DFT results

r²SCAN predicts that ordered Ta0.5Nb0.5C [P-6m2, hexagonal] (33% unlike-species pairs, P-6m2 ordering) (remark: doubtful: it includes the strain energy of another functional's geometry) has an E_form of -0.58 eV/atom. AM05 predicts that KLaNb2O6 [P4/mmm, tetragonal] has a density of states within about 0.2 eV of the Fermi energy of 0.280 states/eV per atom. GGA-PBEsol predicts that HfNbCN [P4/mmm, tetragonal] has an E_form of -1.28 eV/atom. GGA-PBEsol gives InGa2Al3P6 [Cm, monoclinic] (-1.6% axial strain in the [001] direction) a distance from P to its farthest first-shell neighbor of 2.526 Å and a mean lateral strain ε_lat of 0.546 %. AM05 gives RbLiSO4 [P63, hexagonal] a calculated VBM–CBM gap of 5.41 eV. GGA-PBE gives BaAlGe [P-6m2, hexagonal] an a-axis length of 4.383 Å, a unit-cell parameter c of 5.170 Å, a mass per unit volume of 4.574 g/cm3, a ⟨dNN⟩ of 2.893 Å, a minimum first-shell distance around Al of 2.531 Å and a distance from Al to its farthest first-shell neighbor of 2.531 Å. In experiments on it, a = 4.351, c = 5.14 Å (experimental lattice constant quoted from Evans et al.). GGA-PBE gives ordered Mg0.5Zn0.5O [P3m1, trigonal] (-1.5% (0001) biaxial strain) (remark: without LO-TO splitting) a top zone-centre optical mode of 528 cm-1. GGA-PBEsol gives Cs2GeCl6 [Fm-3m] (-2.25% biaxial strain in the (001) plane) a calculated direct gap Eg,dir of 2.043 eV. r²SCAN+D3(BJ) predicts that SiSe2 [Ibam, orthorhombic] (-3.6% axial strain along [001] at fixed cross-section) has a harmonic average of the effective mass of holes over crystal directions of 1.289 m_e, a strain energy of 11.96 meV atom⁻¹ and a tension-positive uniaxial stress of -3.708 GPa. PBE+D3(BJ) predicts that ordered NbS0.25Se1.75 [P3m1, trigonal] (-3% (0001) biaxial strain, out-of-plane dimension fixed) has a ⟨dNN⟩ of 2.547 Å, a minimum first-shell distance around Nb of 2.447 Å and a distance from Nb to its farthest first-shell neighbor of 2.576 Å. SevenNet-l3i5 (machine-learned potential) gives Mn2Ta2O7 [Fd-3m] (+0.8% biaxial strain in the (001) plane) (remark: not the ground state) a strain energy of 1.497 meV atom⁻¹ and a direction-averaged in-plane stress σip (positive for tension) of 2.345 GPa. GFN1-xTB (tight binding) predicts that SiC [P3m1, trigonal] has a cell volume per atom of 11.3 Å3/atom. As measured, SiC (24-layer polytype, R3m) has a volume of 10.37 Å³/atom (diffraction). GGA-PBE predicts that demicheleite-(Cl) (BiSCl) [Pnma] (+1.5% biaxial strain in the (001) plane) has a calculated VBM–CBM gap of 1.72 eV. Experiment gives unstrained BiSCl (SbSI type, Pnma) a band gap of 1.89 eV. GGA-PBEsol gives CaSrSn2O6 [P4/mmm, tetragonal] (under 12 GPa pressure) an a-axis length of 5.597 Å, a unit-cell parameter c of 3.956 Å, a mass per unit volume of 6.179 g/cm3, a ⟨dNN⟩ of 2.141 Å, a minimum first-shell distance around Sn of 1.978 Å and a distance from Sn to its farthest first-shell neighbor of 1.979 Å. HSE06@PBE gives LiCl [P63mc, hexagonal] a calculated direct gap Eg,dir of 7.293 eV. As measured, LiCl (NaCl structure, Fm-3m) has a band gap of 9.4 eV. GGA-PBEsol predicts that BaTiO3 [Amm2] (-2.4% biaxial strain in the (001) plane) has a calculated VBM–CBM gap of 2.03 eV. Measurements on BaTiO3 (perovskite) find a band gap of 3.2 eV (approximate, undoped). MACE-MPA-0+D3(BJ) (machine-learned potential) gives gray selenium (Se) (-2.25% axial strain in the [11-20] direction) (remark: doubtful: it relaxed to a cell whose proportions differ from the given one's by over 8%; without LO-TO splitting) a top zone-centre optical mode of 203 cm-1. In experiments on unstrained Se (chain-structured selenium, P3121), the highest zone-centre phonon is 236 cm⁻¹ (powder, Raman spectroscopy). PET-OMAD-S (machine-learned potential) gives In2B2P3Sb [Cmm2] an E_form of 0.14 eV/atom. revTPSS gives ordered Mg0.25Zn0.75S [R3m, rhombohedral] (remark: doubtful: it includes the strain energy of another functional's geometry) an E_form of -0.90 eV/atom. GGA-PBE predicts that A15 V3Si (-3% (111) biaxial strain, out-of-plane dimension fixed) has a ⟨dNN⟩ of 2.377 Å, a minimum first-shell distance around V of 2.310 Å and a distance from V to its farthest first-shell neighbor of 2.892 Å. PET-MAD-S 1.6 (machine-learned potential) predicts that RbGaCuAs2 [P-4m2, tetragonal] (remark: without LO-TO splitting) has a top zone-centre optical mode of 240 cm-1. PBE+U predicts that EuCo4Ni6Si2 [P4/nmm, tetragonal] has a max. atomic spin moment ms of 6.640 μ_B. PET-MAD-S 1.6 (machine-learned potential) predicts that TiNb2TaSi4 [Pmm2, orthorhombic] has an E_form of -0.36 eV/atom. PBE+D3(BJ) predicts that ordered ReS0.5Se1.5 [P3m1, trigonal] has a density of states within about 0.2 eV of the Fermi energy of 0.703 states/eV per atom. r²SCAN predicts that BaAl2 [Fd-3m, cubic] has a mass per unit volume of 4.122 g/cm3, a ⟨dNN⟩ of 3.182 Å, an a-axis length of 8.511 Å and a mean distance d_avg of the 16 nearest atoms from the Ba site of 3.568 Å. Experimentally, it has a = 8.702 Å. LDA gives ordered W0.5Mo0.5O3 [P21/m, monoclinic] (-0.75% (001) biaxial strain) a calculated VBM–CBM gap of 0.71 eV. GGA-PBEsol predicts that MnAl2O4 spinel (-0.8% (001) biaxial strain) has a calculated VBM–CBM gap of 2.29 eV. PW91 gives FeMnPdNi [Pmmm] a net magnetic moment μ of 1.91 μB/atom. GGA-PBE predicts that ordered Cd0.25Zn0.75O [Amm2, orthorhombic] (+1% (001) biaxial strain, out-of-plane dimension fixed) has a strain energy of 1.775 meV atom⁻¹ and a direction-averaged in-plane stress σip (positive for tension) of 2.324 GPa. GGA-PBEsol gives NiFe [Pmmn, orthorhombic] (+2% (001) biaxial strain, out-of-plane dimension fixed) a density of states within about 0.2 eV of the Fermi energy of 0.913 states/eV per atom, an average vF of 2.809 10⁵ m/s, a spin polarization near the Fermi level of -61.86 %, a max. atomic spin moment ms of 2.568 μ_B and a direction-averaged in-plane stress σip (positive for tension) of 8.778 GPa. When unstrained Fe0.5Ni0.5 (alloy, Fm-3m) is measured, the ordered moment is 2.6 μB (for Fe, neutron diffraction and magnetometry). r²SCAN predicts that ordered Ta0.5Nb0.5Co3 [P-6m2, hexagonal] (-1.2% axial strain in the [0001] direction) has a calculated VBM–CBM gap of 0.00 eV. GGA-PBEsol predicts that Pt6CoNiSi8 [Cm, monoclinic] has a minimum first-shell distance around Si of 2.300 Å and a distance from Si to its farthest first-shell neighbor of 2.919 Å.